DFT results

* CoAl2 [P-3m1]: PBEsol density 4.671 g/cm³, mean distance to the nearest neighbour 2.434 Å, lattice constant a 2.761 Å, lattice constant c 6.081 Å, mean distance from the Co site to its 6 nearest neighbours 2.434 Å
* AlB5N4As2 [#8]: PBEsol density 3.287 g/cm³, mean distance to the nearest neighbour 1.541 Å, lattice constant a 14.43 Å, lattice constant b 2.804 Å, lattice constant c 9.346 Å, β of the conventional cell 130.0 °
* Al3P2Sb [#44]: PBE density 3.106 g/cm³, mean distance to the nearest neighbour 2.431 Å, lattice constant a 4.056 Å, lattice constant b 12.17 Å, lattice constant c 5.735 Å, mean distance from the Al site to its 4 nearest neighbours 2.489 Å
* Sn2Pd3Ge [R-3m]: PBE density 9.341 g/cm³, mean distance to the nearest neighbour 2.695 Å, lattice constant a 5.716 Å, lattice constant c 11.86 Å, mean distance from the Sn site to its 16 nearest neighbours 3.222 Å
* Al2H [R-3m]: PBE density 2.563 g/cm³, mean distance to the nearest neighbour 2.120 Å, lattice constant a 2.859 Å, lattice constant c 15.10 Å, mean distance from the Al site to its first shell of neighbours 2.120 Å
* rock-salt CdTe [#225], -4.5% biaxial strain in the (001) plane: r2SCAN density 7.439 g/cm³, mean distance to the nearest neighbour 2.905 Å, shortest distance from Te to its first shell of neighbours 2.905 Å, longest distance from Te to its first shell of neighbours 3.174 Å, strain normal to the (001) plane 4.322 %; vs measured: unstrained CdTe (cubic, F-43m): density = 5.85 g/cm³
* AlGaSe2Te [#160]: PBE+D3(BJ) density 5.574 g/cm³, mean distance to the nearest neighbour 2.618 Å, lattice constant a 3.741 Å, lattice constant c 28.19 Å, mean distance from the Al site to its 6 nearest neighbours 2.612 Å
* GaAl2Sb2As [#44]: PBE density 4.382 g/cm³, mean distance to the nearest neighbour 2.562 Å, lattice constant a 4.302 Å, lattice constant b 12.87 Å, lattice constant c 6.055 Å, mean distance from the Sb site to its 4 nearest neighbours 2.683 Å
* SiC [#194]: PBE density 3.902 g/cm³, mean distance to the nearest neighbour 2.043 Å, lattice constant a 2.877 Å, lattice constant c 4.762 Å, shortest distance from Si to another atom 2.043 Å; vs measured: SiC (phase not stated, 6-layer polytype): density = 3.22 g/cm³ (ceramic, hot-pressed armor grade SiC-N, mixed 6H, 15R, 3C polytypes)
* Pb2CoMgO4 [#123]: PBEsol density 8.188 g/cm³, mean distance to the nearest neighbour 2.059 Å, lattice constant a 3.882 Å, lattice constant c 7.558 Å, mean distance from the Mg site to its 2 nearest neighbours 1.869 Å
* ZrHfSi2 [Pm]: PBEsol density 7.961 g/cm³, mean distance to the nearest neighbour 2.579 Å, lattice constant a 5.239 Å, lattice constant b 3.769 Å, lattice constant c 13.77 Å, β of the conventional cell 90.09 °
* LiCl [I4/mmm]: r2SCAN+D3(BJ) density 1.825 g/cm³, lattice constant a 3.459 Å, lattice constant c 12.90 Å; vs measured: LiCl (rock-salt, Fm-3m): density = 2.07 g/cm³
* InGaAl2Sb4 [#1], P1 order with 54% unlike pairs: r2SCAN density 4.905 g/cm³, mean distance to the nearest neighbour 2.683 Å, lattice constant a 7.667 Å, lattice constant b 8.856 Å, lattice constant c 8.859 Å
* SbTaCl8 [P2]: PBE+D3(BJ) density 3.401 g/cm³, mean distance to the nearest neighbour 2.368 Å, lattice constant a 6.227 Å, lattice constant b 7.436 Å, lattice constant c 6.564 Å, β of the conventional cell 109.6 °
* SrGa2 [P6/mmm]: PBE density 4.774 g/cm³, mean distance to the nearest neighbour 2.840 Å, lattice constant a 4.369 Å, lattice constant c 4.778 Å, mean distance from the Sr site to its 12 nearest neighbours 3.474 Å; vs measured: a = 4.344, c = 4.732 Å (AlB2 type)
* greenockite (CdS): PBE+D3(BJ) density 4.760 g/cm³, mean distance to the nearest neighbour 2.538 Å, lattice constant a 4.149 Å, lattice constant c 6.760 Å, shortest distance from Cd to another atom 2.538 Å; vs measured: density = 4.82 g/cm³ (greenockite, hexagonal), a = 4.136, c = 6.714 Å
* Ag2PdPbO4 [#119]: PBEsol density 9.223 g/cm³, mean distance to the nearest neighbour 2.186 Å, lattice constant a 4.533 Å, mean distance from the Pb site to its 2 nearest neighbours 2.346 Å
* HfSn3S3Se5 [#156]: rev-vdW-DF2 density 5.726 g/cm³, mean distance to the nearest neighbour 2.658 Å, lattice constant a 3.768 Å, lattice constant c 24.18 Å, mean distance from the Hf site to its 6 nearest neighbours 2.629 Å
* cubic SrVO3 [Pm-3m]: PBEsol density 5.579 g/cm³, mean distance to the nearest neighbour 2.066 Å, lattice constant a 3.815 Å, mean distance from the V site to its 6 nearest neighbours 1.907 Å; vs measured: a = 3.842 Å (cubic perovskite, powder X-ray diffraction)
* Ga3LuO6 [#146]: PBE density 7.292 g/cm³, mean distance to the nearest neighbour 1.978 Å, lattice constant a 5.211 Å, lattice constant c 13.95 Å, mean distance from the Lu site to its 6 nearest neighbours 2.216 Å
* YScN2 [#8]: LDA density 5.407 g/cm³, mean distance to the nearest neighbour 2.272 Å, lattice constant a 17.01 Å, lattice constant b 3.276 Å, lattice constant c 5.678 Å, β of the conventional cell 109.5 °
* FeSi-type CoSi, -1% uniaxial strain along [001]: PBE density 6.680 g/cm³, mean distance to the nearest neighbour 2.313 Å, shortest distance from Co to its first shell of neighbours 2.313 Å, longest distance from Co to its first shell of neighbours 2.727 Å, mean transverse strain 0.290 %; vs measured: unstrained CoSi (P213): density = 6.582 g/cm³ (X-ray)
* NbSSe [R3m]: PBE+D3(BJ) density 5.710 g/cm³, mean distance to the nearest neighbour 2.506 Å, lattice constant a 3.357 Å, lattice constant c 18.23 Å, mean distance from the Nb site to its 6 nearest neighbours 2.529 Å
* AgAu5Sn2 [#6]: LDA density 15.26 g/cm³, mean distance to the nearest neighbour 2.859 Å, mean distance from the Au site to its 12 nearest neighbours 2.950 Å
* RbAu [#221], -1.5% biaxial strain in the (001) plane: PBEsol density 7.295 g/cm³, mean distance to the nearest neighbour 3.470 Å, shortest distance from Rb to its first shell of neighbours 3.470 Å, longest distance from Rb to its first shell of neighbours 3.470 Å, strain normal to the (001) plane 1.591 %; vs measured: unstrained RbAu (CsCl type, Pm-3m): density = 6.78 g/cm³
* TaSSe [P3m1]: PBE+D3(BJ) density 8.194 g/cm³, mean distance to the nearest neighbour 2.510 Å, lattice constant a 3.385 Å, lattice constant c 5.963 Å, mean distance from the Ta site to its 6 nearest neighbours 2.530 Å
* W2NiPt [#25]: r2SCAN density 17.99 g/cm³, mean distance to the nearest neighbour 2.687 Å, lattice constant a 2.700 Å, lattice constant b 4.378 Å, lattice constant c 4.852 Å, mean distance from the Ni site to its 12 nearest neighbours 2.719 Å
* WO2 [#194]: rev-vdW-DF2 density 10.28 g/cm³, mean distance to the nearest neighbour 2.051 Å, lattice constant a 2.832 Å, lattice constant c 10.04 Å, mean distance from the O site to its 3 nearest neighbours 2.051 Å; vs measured: WO2 (δ, P21/c): density = 10.82 g/cm³ (theoretical (X-ray) density)
* WSnS2Se2 [Cm]: PBE+D3(BJ) density 6.671 g/cm³, mean distance to the nearest neighbour 2.478 Å, lattice constant a 11.92 Å, lattice constant b 3.432 Å, lattice constant c 6.508 Å, β of the conventional cell 101.2 °
* cubic perovskite KNiF3: PBE density 3.852 g/cm³, mean distance to the nearest neighbour 2.196 Å, lattice constant a 4.056 Å, mean distance from the Ni site to its 6 nearest neighbours 2.028 Å; vs measured: density = 3.986 g/cm³ (cubic perovskite, 298 K, X-ray density), a = 4.013 Å (perovskite, cubic perovskite cell)
* Cs2Sn2Cl3I3 [#47]: PBE density 3.813 g/cm³, mean distance to the nearest neighbour 3.157 Å, lattice constant a 5.589 Å, lattice constant b 6.088 Å, lattice constant c 12.68 Å, mean distance from the Sn site to its 6 nearest neighbours 3.002 Å
* Ti4MoC2N3 [#160]: r2SCAN density 5.951 g/cm³, mean distance to the nearest neighbour 2.120 Å, lattice constant a 3.025 Å, lattice constant c 37.35 Å, mean distance from the Mo site to its 6 nearest neighbours 2.192 Å